Calculated properties

formula & symmetry & system & measured & functional & remark & result \\
\hline
Mn2AlSb & No. 4 & (100) surface plane, 9.9 Å film & - & GGA-PBE & - & net magnetization 1.3 μB per atom \\
ordered Mg0.75Zn0.25O & - & film with its surfaces parallel to the (100) planes, about 8 Å thick, with Cu for the outermost Mg & - & GGA-PBE & - & calculated E_g 0.0 eV \\
Al4B4AsP5Sb2 & P1 & - & - & SevenNet-0 (machine-learned potential) & - & G_VRH 31.92 GPa; E_Hill 85.45 GPa; maximum zone-centre vibrational frequency of the computational cell 604.6 1/cm; mixing enthalpy with respect to Cm Al2B2As3Sb and Cm Al2B2P3Sb 0.609 meV/atom \\
ordered Ga0.5Al0.5N & No. 26 & iron atom occupying a gallium lattice site, 1 in 8 & - & MACE-MPA-0 (machine-learned potential) & - & energy of substitution 2.4 eV \\
NaLiPtH4 & No. 119 & - & - & r²SCAN & doubtful & harmonic mean of the directional hole effective masses 1.865 m_e \\
TiWRh2 & No. 123 & (110) surface plane, 7.9 Å film & - & rev-vdW-DF2 & - & work function Φ 4.5 eV \\
BaSi2 & I41/amd & (110) surface, 8.3 Å film & - & revPBE & - & electronic density of states near the Fermi level (within about 0.2 eV) 0.506 states/eV per atom \\
YLuNi2Sb2 & P-4m2 & - & - & GGA-PBEsol & doubtful: the gap is so narrow that the bands may be inverted & harmonic mean of the directional hole effective masses 0.247 m_e \\
SnSSe & No. 11 & 2D form, 1 layer & - & LDA & - & electron affinity 5.5 eV \\
Hf2VSe6 & - & 2D form & - & MS2 & - & net magnetization 0.1 μB per atom \\
β-lutetium pyrosilicate & - & - & optical gap 7.15 eV (10 K, exciton peak in synchrotron VUV luminescence excitation) & HSE03 & - & calculated E_g 6.3 eV \\
rock-salt SnTe & Fm-3m & (001) surface, 12.5 Å film & - & GGA-PBEsol & - & IP 4.0 eV \\
beta-InSe & P63/mmc & sheet, 3 layers & InSe (layered, R3m): electron affinity 4.45 eV (few layers) & PBE+D3(BJ) & - & electron affinity 4.7 eV \\
nickel germanide & - & film with its surfaces parallel to the (001) planes, about 9 Å thick, with Si for the outermost Ge & - & GGA-PBE & - & electronic density of states near the Fermi level (within about 0.2 eV) 0.456 states/eV per atom \\
Ni2InSb & No. 31 & (100) surface plane, 7.6 Å film & - & GGA-PBEsol & - & surface energy σ 1.2 J m-2 \\
Pt3ZnSO5 & No. 6 & - & - & GGA-PBE & - & CBM effective mass 0.60 m_e \\
ordered CrCl1.5Br1.5 & - & 2D form & - & GGA-PBEsol & - & largest on-site spin moment 2.801 μB \\
Al5P2As2Sb & No. 44 & (010) surface plane, 4.0 Å film & - & r²SCAN & - & electron affinity 3.5 eV \\
CrMoN2 & No. 156 & carbon atom occupying a nitrogen lattice site (site 1 of 4), 25% C & - & vdW-DF & doubtful & electronic density of states near the Fermi level (within about 0.4 eV) 0.519 states/eV per atom \\
MnZnSe2 & No. 164 & (10-10) surface plane, 13.0 Å film & - & GGA-PBEsol & - & work function Φ 5.0 eV \\
zirconium nitride & No. 194 & (10-10) surface plane, 10.9 Å film & - & LDA & - & electronic density of states near the Fermi level (within about 0.2 eV) 0.396 states/eV per atom \\
ZrHf2TiO8 & No. 2 & - & - & optB88-vdW & - & mixing enthalpy with respect to C2/m ZrTi3O8 and C2/m ZrHf3O8 12.36 meV/atom \\
vanadium pentoxide & - & film with its surfaces parallel to the (010) planes, about 12 Å thick, with S for the outermost O & - & HSE & - & electron affinity 5.3 eV \\
SnSi5C6 & No. 156 & gallium atom occupying a silicon lattice site (site 1 of 5), 1 in 15 & - & SCAN & doubtful: it includes the strain energy of another functional's geometry & energy of substitution 2.2 eV \\